DFT results

Calculations on a (100)-oriented surface of Fe2Ge (space group I4/mmm) (7.6 Å thin film) with HSE06 (remark: doubtful: it includes the strain energy of another functional's geometry) yield a surface energy per unit area of 1.4 J/m^2.
Calculations on a (001)-oriented surface of EuH2 (space group Pnma) (6.9 Å thin film) with HSE06 yield a computed bandgap of 1.6 eV. In experiments on bulk EuH2 (Pnma), the band gap is 1.85 eV (optical absorption).
With HSE06, we obtain for a (10-10) film of LaRhGa (ca. 12 Å thick, in the ordered crystal's own setting, outermost La sites occupied by Y) a density of states within about 0.2 eV of the Fermi energy of 0.566 states/eV per atom.
With r²SCAN, we obtain for Rh4Co6NiRu (space group P-1) a magnetization M of 1.3 Bohr magnetons per atom.
Calculations on Lu5ScIrO12 (space group P1) with MACE-MPA-0+D3(BJ) (machine-learned potential) yield a ΔEf of -3.3 eV atom⁻¹.
Calculations on neutral As_Zn in CaZnAsH (space group R-3m) (56-atom supercell) with r²SCAN yield an average outward breathing displacement of the defect's nearest neighbours of 1.088 Å and a largest displacement magnitude among host-lattice atoms of 1.088 Å.
Calculations on a (110)-oriented surface of Ba3Au (space group Cmcm) (12.6 Å thin film) with r²SCAN yield an average nearest-neighbor distance of 3.274 Å, a distance between the top and bottom atomic planes of the slab of 11.48 Å and a shortest interatomic distance of 3.133 Å.
With PBEsol+DMFT, we obtain for inverse Heusler Mn2CoGe (space group F-43m) a largest screened d-shell local moment in the paramagnetic phase of 2.791 μB and a highest instantaneous on-site magnetic moment of the d electrons of 3.111 μB.
With LDA, we obtain for the (010) surface of Zr2TiGeO8 (space group Imm2) (9.9 Å film) an IP of 7.4 eV.
With HSEsol, we obtain for SiO2 (space group P6322) a computed largest energy gap near the Fermi level of 7.357 eV and a computed energy separation between the highest filled and lowest empty states of 7.357 eV. Measurements on SiO2 (phase not stated) find a band gap of 8.95 eV.
Calculations on Ni3Fe (space group P4/mmm) with HSE06 yield a density of states within about 0.2 eV of the Fermi energy of 0.458 states/eV per atom, an electron spin polarization in an energy window around EF of -56.51 % and a largest local spin magnetic moment μ_spin of 3.156 μB. As measured, Ni3Fe (Cu3Au type (L1_2), Pm-3m) has an ordered moment of 2.97 μB (for Fe, 298 K, neutron diffraction and magnetization).
With GGA-PBEsol, we obtain for a (10-10)-oriented surface of La2Rh3Zn (space group P63/mmc) (14.5 Å thin film) a work function Φ of 3.0 eV.
With LDA, we obtain for FeSnPb2O6 (space group R3) (remark: doubtful: it relaxed to a cell whose proportions differ from the given one's by over 8%) a ΔEf of -1.5 eV atom⁻¹.
Calculations on a (110)-oriented surface of Zn2OS (space group I-42d) (5.2 Å thin film) with HSE12 yield a computed Eg^dir of 3.590 eV.
With r2SCAN+SOC, we obtain for neutral Cu_Rh in RhCu7 (space group Fm-3m) (32-atom supercell) a density of states within about 0.4 eV of the Fermi energy of 0.377 states/eV per atom.
Calculations on Y4Co4InGa (space group C2) with MS-B86bl yield a density of states within about 0.4 eV of the Fermi energy of 0.764 states/eV per atom, an electron spin polarization in an energy window around EF of -12.83 % and a largest local spin magnetic moment μ_spin of 0.709 μB.
Calculations on BaNiGa2 (space group P21/m) with HISS yield a density of states within about 0.4 eV of the Fermi energy of 0.449 states/eV per atom.
With HSE06, we obtain for the (100) surface of Mg2AuGaSe4 (space group I-42m) (11.9 Å film) a surface energy per unit area of 0.5 J/m^2.
With GGA-PBEsol, we obtain for a (110)-oriented surface of TaPt2 (space group I4/mmm) (7.2 Å thin film) a density of states within about 0.2 eV of the Fermi energy of 0.559 states/eV per atom.
Calculations on a (100) film of CsRbCaCl4 (with a thickness of about 8 Å) with HSEsol yield a computed Eg^dir of 5.803 eV.
With GGA-PBEsol, we obtain for a (010)-oriented surface of Ta2Nb7 (space group C2/m) (7.0 Å thin film) a surface energy per unit area of 2.4 J/m^2.
Calculations on neutral Va_W (site 3 of 3) in Ta2NbW3C6 (space group Cm) (24-atom simulation cell, with respect to the elemental phases) with GGA-PBEsol yield an E_f of 5.5 eV.
With HSE06, we obtain for a (100)-oriented surface of LaAuO3 (space group P21/m) (15.3 Å thin film) a CBM depth below vacuum of 1.9 eV.
Calculations on PbCdSn2Te4 (space group C2/m) with GGA-PBEsol yield a ΔEf of -0.3 eV atom⁻¹.
Calculations on In substituting for Au in L10 AuCu (space group P4/mmm) (1 in 16) with rMS-RPBEl (remark: doubtful: it includes the strain energy of another functional's geometry) yield a substitution energy of 0.1 eV.
With mBEEF, we obtain for neutral Pd_Ir (4-fold site) in Y2Ir3PdGa4 (space group P-4m2) (30-atom simulation cell, with respect to the elemental phases) (remark: doubtful: it includes the strain energy of another functional's geometry) an E_f of -0.4 eV.
Calculations on neutral H_i in MgHf4N5 (space group I4/m) (30-atom supercell) with AM05 yield a density of states within about 0.4 eV of the Fermi energy of 0.199 states/eV per atom.
Calculations on In_Zn (site 4 of 4) in HgZn2Se3 (space group P3m1) (substitution level 1/12) with LDA yield a computed energy separation between the highest filled and lowest empty states of 0.000 eV.
With HSE06, we obtain for a (100)-oriented surface of LaIr2GaGe (space group P4/nmm) (8.4 Å thin film) (remark: doubtful: it includes the strain energy of another functional's geometry) a surface energy per unit area of 1.5 J/m^2.
Calculations on neutral Va_Fe in TiFe4Zn (space group F-43m) (24-atom supercell) with r²SCAN (remark: doubtful) yield a density of states within about 0.4 eV of the Fermi energy of 0.701 states/eV per atom, an electron spin polarization in an energy window around EF of -43.31 %, a total spin moment per cell of 29.44 μB and a largest local spin magnetic moment μ_spin of 2.670 μB.
With GGA-PBEsol, we obtain for SrRh2Bi2 (space group P21/m) an atomic volume of 24 Å^3/atom.
Calculations on the (010) surface of HfNb3C2N2 (space group Cm) (6.1 Å film) with PET-MAD-S 1.6 (machine-learned potential) (remark: doubtful: the cells may differ in a second way, such as a distortion that only some of them made, so their differences needn't come from the stated change) yield a surface energy per unit area of 3.1 J/m^2.